Simulation summary

formula, space group, system, experimental value, method, remark, volume [Å³/atom]
ordered AlAs0.5Sb0.5, P3m1, under biaxial strain of +1% in the (0001) plane, -, DFT-r2SCAN, -, 26.5
ZrTiMo2S8, Cm, -, -, DFT (LDA), -, 17.6
ordered Si0.5Ge0.125Sn0.375, R3m, under biaxial strain of -2% in the (0001) plane, -, PET-OMAD-S (machine-learned potential), -, 24.6
Ga2SSe2, I41md, -, -, MACE-MPA-0 (machine-learned potential), -, 28.8
MnZrO3, R-3, -, -, DFT-PBEsol, -, 11.9
Zn2Zr, P63/mmc, -, Zn2Zr (Fd-3m): volume = 16.86 Å³/atom (diffraction), r2SCAN+SOC, -, 16.8
Hg3PbS4, P-43m, -, -, TPSS, -, 29.3
Ga3NO3, R-3m, -, -, r2SCAN+rVV10, -, 10.2
AlIn3ScN5, R3m, -, -, DFT-PBEsol, -, 14.2
CuPt2Mo, P4/mmm, -, -, HSE12s, -, 14.2
CuYC2, Amm2, -, -, DFT (LDA), -, 11.8
CsKH2I4, I422, -, -, CHGNet 0.3.0 (machine-learned potential), -, 39.9
Cd4HgSeTe4, I-4m2, -, -, vdW-DF, -, 36.2
L11 AgPd, R-3m, -, -, MS-B86bl, -, 16.0
InGa3AsSb3, P3m1, -, -, DFT (LDA), -, 27.6
rhombohedral BiBa2SbO6, -, -, volume = 15.66 Å³/atom (diffraction), MACE-MPA-0 (machine-learned potential), -, 16.3
ordered Ba0.5Ca0.5S, R-3m, -, -, DFT-PBEsol, -, 26.9
TiMoSiGe3, C2, under biaxial strain of -0.75% in the (010) plane, -, PET-MAD-S 1.6 (machine-learned potential), -, 14.6
D019 Mn3Ge, -, -, -, MACE-MPA-0 (machine-learned potential), -, 11.9
BaSe2S, Cc, -, -, DFT-PBEsol, -, 30.7
Zr3Si5, P-62m, -, -, DFT (LDA), -, 16.0
Ag8Re, I4/mmm, -, -, DFT-PBEsol, -, 16.4
ordered BCl1.5I1.5, Pm, at 4.5 gigapascals, -, HSE06+D3, -, 25.8
Ba2GeSe4, P21/m, -, volume = 30.72 Å³/atom (diffraction), DFT (LDA), -, 28.8
Li3Fr2I5, C2/m, -, -, PET-MAD-S 1.6+D3(BJ) (machine-learned potential), -, 39.0
Ru2CuAl, Fm-3m, -, -, DFT-HSE06, -, 12.9
CuLa2LiO2S2, P-4m2, under biaxial strain of -1.6% in the (100) plane, -, DFT-PBEsol, -, 16.1
Fe5Ge, Cmmm, -, -, DFT-PBEsol, doubtful: it relaxed to a cell whose proportions differ from the given one's by over 8%, 11.0
InZnTiHf, P4mm, under biaxial strain of +2.4% in the (001) plane, -, PET-OMAD-S (machine-learned potential), -, 18.1
Mg3Ga2O6, R3m, -0.8% biaxial strain in the (0001) plane, -, DFT-PBEsol, -, 11.0
AlCu2Ti, P4mm, -, AlCu2Ti (Fm-3m): volume = 13.66 Å³/atom (diffraction), DFT-r2SCAN, -, 13.6
IrNaTe2, P63/mmc, under biaxial strain of -1.5% in the (0001) plane, -, MS1, -, 25.4